PtNi₅Al₆ (010) surface (Cmmm, orthorhombic), film 6.2 angstroms in thickness by HISS (remark: doubtful: it includes the strain energy of another functional's geometry) => surface formation energy 1.85 J/m2
Mg₂HfO₄ (110) surface (C2/m, monoclinic), film 12.6 angstroms in thickness by DFT (r2SCAN) => surface formation energy 1.57 J/m2
zinc carbodiimide (110) surface (I4̄2d, tetragonal), film 12.4 angstroms in thickness by DFT (PBEsol) => theoretical energy gap 3.12 eV [measured: bulk ZnCN2 (I-42d): band gap 4.32 eV (indirect gap)]
In₆P₅As (C2, monoclinic) by SevenNet-l3i5 (machine-learned potential) => E_form -0.23 eV per atom
Sc₄BiSb₂ (I4̄2d, tetragonal), point defect V_Bi×, 28-atom cell, chemical potentials of the pure elements by optB88-vdW (remark: doubtful: it includes the strain energy of another functional's geometry) => formation energy E_f 3.02 eV
RbPbSbCl₆ (P312, trigonal), point defect Pb_Cl×, 27-atom supercell by hybrid DFT (HSE06) (remark: doubtful) => theoretical largest eigenvalue gap in the neighborhood of the Fermi level 1.573 eV
V2Mo2Al3 (R-3m), Ta substituting for Mo, 1 in 8 by DFT (r2SCAN) => lattice parameter along the a axis 4.365 Å, unit-cell parameter c 18.53 Å, mean dopant-site bond length (CN = 14) 2.864 Å, lattice volume change on a per-atom basis 0.746 %
Pt₂Co₅Al₇ (P2/m, monoclinic) by SevenNet-l3i5 (machine-learned potential) => V/N 12.5 Å³/atom
Ca₂Ag (100) surface (I4/mmm, tetragonal), film 7.3 angstroms in thickness by DFT (PBEsol) => electron work function 3.02 eV
MgTiAuAg (110) surface (F4̄3m, cubic), film 9.1 angstroms in thickness by GAM => density of states within about 0.2 eV of the Fermi energy 0.936 states/eV per atom
Sr₂YCu₃O₆, thin (101)-oriented layer, ~11 Å thick, indexed on the ordered crystal's axes, outermost Cu replaced by Ag by hybrid DFT (HSE06) => theoretical energy gap 0.00 eV
RbLuO2 (P63/mmc), neutral Lu vacancy, 32-atom cell, from the pure elements by DFT (r2SCAN) => formation energy E_f 13.15 eV
TaVO5 (Pnma), Bi substituting for V, 1 in 4 by hybrid DFT (HSE06) => theoretical largest eigenvalue gap in the neighborhood of the Fermi level 3.214 eV, theoretical energy gap between occupied and unoccupied states 3.214 eV
CdAl₂SnO₆ (R3, rhombohedral), point defect V_Al× (site 1 of 2), 40-atom supercell by DD-r2SCANH => net spin magnetization integrated over the cell 3 μB, largest local spin magnetic moment μ_spin 0.597 μB
H₃CdSI₃ (P1, triclinic) by rVV10 => Voigt–Reuss–Hill shear modulus 3.84 GPa, Young's modulus E in the Hill approximation 10.32 GPa, Voigt-Reuss-Hill Poisson ratio ν_VRH 0.343
TaV4Ga3 (Immm), (010) surface, 10.3 Å film by HISS => density of states within about 0.2 eV of the Fermi energy 0.506 states/eV per atom
ZrAu₂Al (110) surface (Fm3̄m, cubic), film 4.6 angstroms in thickness by optPBE-vdW => density of states within about 0.2 eV of the Fermi energy 0.814 states/eV per atom
Y₆UO₁₂ (R3̄, rhombohedral), point defect Liᵢ×, 38-atom supercell by DFT (PBEsol) => net spin magnetization integrated over the cell 1 μB, largest local spin magnetic moment μ_spin 0.422 μB
strontium metasilicate (010) surface (Pna2₁, orthorhombic), film 22.5 angstroms in thickness by hybrid DFT (HSE06) => theoretical direct gap Eg,dir 5.359 eV
InAl₄N₂P₃ (R3m, rhombohedral) by SevenNet-l3i5 (machine-learned potential) => V/N 17.4 Å³/atom
iron trigallide (P4₂/mnm, tetragonal), point defect Mn_Fe, substituted fraction x = 1/8 by optPBE-vdW => theoretical energy gap between occupied and unoccupied states 0.000 eV
GeSi₅ (100) surface (Pmn2₁, orthorhombic), 7.7 Å film with H-terminated surfaces by DFT (r2SCAN) => ionization potential 4.83 eV
Ti₃N (101̄0) surface (R3̄c, rhombohedral), film 7.3 angstroms in thickness by vdW-DF3-opt1 => electron work function 3.40 eV
Si₁₁C₃ (Cm, monoclinic), point defect Sb_Si (site 7 of 11), substituted fraction x = 1/33 by DFT (r2SCAN) => substitutional energy 1.56 eV